First-principles data

According to r2SCAN, YbV31C31H (C2/m, no. 12) has an atomic volume of 9.0 A^3/atom.
According to r2SCAN, Li3Ag9Te2 (P2_1/m, no. 11) has an atomic volume of 20.3 A^3/atom.
According to r2SCAN, IrSn2Sb (Cmce) has an atomic volume of 22.4 A^3/atom.
At the r2SCAN level, Be3TaN3 (P6_3/mmc, no. 194) shows an atomic volume of 7.9 A^3/atom.
According to r2SCAN, Sr11Mg24Sb24 (R-3) has an atomic volume of 30.8 A^3/atom.
According to r2SCAN, Sr2LaV2O7 (P2_1/m, no. 11) has an atomic volume of 12.6 A^3/atom.
At the HSE06+D3 level, Tl2Bi4PtO8 (P-1) shows an atomic volume of 17.7 A^3/atom.
At the r2SCAN level, Lu2SCl4 (C2/c, no. 15) shows an atomic volume of 33.3 A^3/atom.
At the r2SCAN level, PrRh4B4 (P4_2/nmc, no. 137) shows an atomic volume of 12.0 A^3/atom.
At the r2SCAN level, MnPd4 (I4/m, no. 87) shows an atomic volume of 14.9 A^3/atom.
At the r2SCAN level, Nb2PSe2 (R-3m, no. 166) shows an atomic volume of 20.4 A^3/atom.
At the HSE06 level, NdZnAsO (P4/nmm, no. 129) shows an atomic volume of 18.6 A^3/atom.
Measurements on GaNbO4 (C2) find a volume of 12.59 Å³/atom (diffraction). At the r2SCAN level, gallium niobate (GaNbO4) (C2/m, no. 12) shows an atomic volume of 12.4 A^3/atom.
At the r2SCAN level, Ba24Ir(BO3)8P7 (P3m1, no. 156) shows an atomic volume of 22.1 A^3/atom.
At the r2SCAN+rVV10 level, Ag2CdSiSe3S (Cm, no. 8) shows an atomic volume of 24.3 A^3/atom.
According to r2SCAN+rVV10, CsY21Ni14Si14Cl14 (P-3) has an atomic volume of 24.3 A^3/atom.